When BaMg<sub>2</sub>O<sub>3</sub> (Immm) is calculated with r2SCAN, the formation energy is -2.92 eV per atom.
We ran PBEsol on Fe2ZnAl (I4/mmm) (spins alternating (110) planes) and found that its average volume per atom is 12.0 Å^3/atom.
We ran PBEsol on YbPd<sub>5</sub>Al<sub>2</sub> (I4/mmm) and found that its calculated band gap E<sub>g</sub> is 0.00 eV.
When Zr3CoSi3 (C2/m) is calculated with N12 (remark: doubtful: it includes the strain energy of another functional's geometry), the formation energy is -1.18 eV per atom.
When ScInGaNiO<sub>6</sub> (R3) is calculated with PBEsol, the net magnetization is 0.10 μ_B/atom.
We ran r2SCAN on NiPd4In (Cmmm) and found that its formation energy is -0.27 eV per atom.
We ran MACE-MPA-0 (machine-learned potential) on Ti<sub>6</sub>Si<sub>2</sub>BC (C2/m) and found that its average volume per atom is 13.7 Å^3/atom.
When CoCu<sub>3</sub> (Cmcm) (90° spin-spiral state) is calculated with HSE06, the DOS within ~0.4 eV of E<sub>F</sub> is 0.296 states/eV per atom and the largest local magnetic moment (spin contribution) is 1.914 μB.
We ran r²SCAN+D3(BJ) on ZrPtS<sub>4</sub> (P2/m) and found that its effective mass of electrons is 0.45 mₑ.
We ran PBEsol on ScTlF<sub>6</sub> (R-3) (in the InTlF<sub>6</sub> lattice) and found that its avg. NN distance r<sub>NN</sub> is 2.037 angstrom and its average distance from the Sc site to its 6 nearest neighbors is 2.018 angstrom.
We ran r²SCAN+D3(BJ)-ATM on C<sub>4</sub>Br<sub>4</sub>S<sub>3</sub> (P-1) (biaxially strained by -1.5% in the (010) plane) and found that its average volume per atom is 22.7 Å^3/atom.
When CaTaNO2 (P4mm) is calculated with PBEsol, the bulk modulus B is 124 GPa.
When AgZnSeH (R-3m) is calculated with PBEsol, the effective mass of electrons is 0.37 mₑ.
When Hf<sub>4</sub>CoGa (P4/mcc) is calculated with PBEsol+DMFT, the largest local d moment surviving at long times in the paramagnet is 0.130 μB, the largest equal-time local magnetic moment of any d shell is 1.433 μB and the quasiparticle mass renormalisation is 1.046.
When inverse Heusler Fe<sub>2</sub>CoSi (F-43m) (biaxially strained by +3% in the (001) plane) is calculated with LDA, the DOS within ~0.2 eV of E<sub>F</sub> is 0.506 states/eV per atom, the Fermi velocity averaged over the Fermi surface is 3.436 10⁵ m/s, the spin polarisation in the vicinity of the Fermi level is 1.37 %, the largest local magnetic moment (spin contribution) is 2.494 μB, the spin-orbit-induced magnetic anisotropy energy (positive for an easy axis) is -0.013 meV per atom and the MCA energy density (+ easy axis, − easy plane) is -0.199 MJ/m³.
We ran HSE06 on Co<sub>2</sub>Pd<sub>2</sub>Mn (I4mm) and found that its net magnetization is 1.69 μ_B/atom.
When InAlGe<sub>2</sub>O<sub>7</sub> (C2/m) is calculated with r2SCAN, the E<sub>onset</sub> (α = 10 μm⁻¹) is 4.801 eV, the reflectance (589 nm) is 9.265 %, the RI at 589 nm is 1.875, the Im(ñ) at 589 nm is 0.000, the RI at 193 nm is 2.085 and the Im(ñ) at 193 nm is 0.421.
We ran OFR2 on MnCo<sub>4</sub>Al<sub>5</sub> (P4/mmm) (remark: doubtful: it includes the strain energy of another functional's geometry) and found that its formation energy is -0.55 eV per atom.
We ran PBEsol on Cd4SeSTe2 (Aem2) and found that its ρ is 5.626 g/cm3, its avg. NN distance r<sub>NN</sub> is 2.618 angstrom, its a is 8.816 angstrom, its lattice constant b is 8.811 angstrom, its lattice parameter c is 12.40 angstrom and its average distance from the Cd site to its 4 nearest neighbors is 2.699 angstrom.
We ran PBEsol on Ta<sub>5</sub>Cr<sub>2</sub> (C2/m) and found that its average volume per atom is 15.8 Å^3/atom.
When RbCNS (Pbcm) is calculated with PBEsol, the ρ is 2.618 g/cm3, the avg. NN distance r<sub>NN</sub> is 1.769 angstrom, the a is 6.799 angstrom, the lattice constant b is 6.769 angstrom, the lattice parameter c is 7.915 angstrom and the average distance from the Rb site to its 4 nearest neighbors is 3.088 angstrom. Experiment gives RbCNS (Pbcm) a = 6.837, b = 6.886, c = 8.01 Å (X-ray diffraction, on the paper's own axes).
We ran r2SCAN on Ba<sub>2</sub>RuMgN (P4/mmm) and found that its average volume per atom is 26.5 Å^3/atom.
When SrFe<sub>2</sub>Se<sub>4</sub> (I4/m) (biaxially strained by +2.4% in the (001) plane) is calculated with v2-sregTM, the calculated band gap E<sub>g</sub> is 0.00 eV.
When MgHgPbSnTe<sub>4</sub> (P2/m) is calculated with r2SCAN, the formation energy is -0.41 eV per atom.
We ran r²SCAN+D4 on C<sub>2</sub>H<sub>9</sub>N<sub>4</sub>O<sub>4</sub>P (Cc) (at 1 GPa) and found that its calculated band gap E<sub>g</sub> is 5.42 eV.
We ran PBEsol on Y<sub>2</sub>Pt<sub>6</sub>Al (C2/m) (biaxially strained by +0.75% in the (001) plane) and found that its DOS within ~0.2 eV of E<sub>F</sub> is 0.436 states/eV per atom, its E<sub>strain</sub> is 1.765 meV per atom and its average in-plane stress (σ<sub>xx</sub> + σ<sub>yy</sub>)/2 (tensile > 0) is 2.142 GPa.
When FeSi (iron monosilicide) (P6/mmm) is calculated with RPA@PBEsol (remark: doubtful: it includes the strain energy of another functional's geometry), the formation energy is -0.17 eV per atom. As measured, FeSi (P213) has a formation enthalpy of -78.5 kJ/mol (at 298 K, by metal solution calorimetry).
We ran HSE06 on Li2PbI4 (Imma) and found that its formation energy is -1.08 eV per atom.
When Mn<sub>2</sub>Rh<sub>5</sub>Cu (I4/mmm) (at 16 GPa) is calculated with r2SCAN (remark: not the ground state), the net magnetization is 0.00 μ_B/atom.
We ran SevenNet-l3i5 (machine-learned potential) on MnIn2Al6 (P-62c) and found that its isotropic shear modulus μ (Hill approximation) is 8.96 GPa, its Young's modulus (Voigt–Reuss–Hill average) is 25.38 GPa, its elastic stiffness coefficient c<sub>11</sub> is 50.09 GPa, its elastic stiffness coefficient c<sub>12</sub> is 42.85 GPa, its elastic stiffness coefficient c<sub>13</sub> is 46.14 GPa and its elastic stiffness coefficient c<sub>33</sub> is 116.2 GPa.
We ran r2SCAN on HfZr5C6 (C2/m) and found that its minimum first-shell distance around C is 2.334 angstrom and its longest C–X distance (X = first-shell neighbor) is 2.363 angstrom.
When Hg<sub>3</sub>Be<sub>2</sub>S<sub>5</sub> (R3m) (-3% [0001] uniaxial strain) is calculated with r2SCAN, the a is 3.884 angstrom, the lattice parameter c is 48.05 angstrom, the ρ is 6.191 g/cm3, the avg. NN distance r<sub>NN</sub> is 2.267 angstrom, the minimum first-shell distance around Be is 2.017 angstrom and the longest Be–X distance (X = first-shell neighbor) is 2.318 angstrom.